Simulation summary

PBEsol run on Pb3Sn2S3Se2 (#160), at 2 GPa finished: volume = 25.1 Å³/atom
optPBE-vdW run on ordered Ga0.5Al0.5As (#156), +1% biaxial strain in the (0001) plane finished: volume = 24.3 Å³/atom
r²SCAN run on CaZnSi2N4 (I-4) finished: volume = 11.2 Å³/atom
PET-MAD-S 1.6 (machine-learned potential) run on CaAgP (calcium silver phosphide) (#194) finished: volume = 20.8 Å³/atom; vs measured: CaAgP (P-62m): volume 19.93 Å³/atom (diffraction)
r²SCAN run on ZrPdNiSn intermetallic (#216) finished: volume = 16.7 Å³/atom
SG4 run on Ti6NbV2Zn3 intermetallic (#65) finished: volume = 15.3 Å³/atom
rev-vdW-DF2 run on PtTeI2 (P21/m) finished: volume = 33.6 Å³/atom
CHGNet 0.3.0 (machine-learned potential) run on In3AlAs3Sb (#25) finished: volume = 29.1 Å³/atom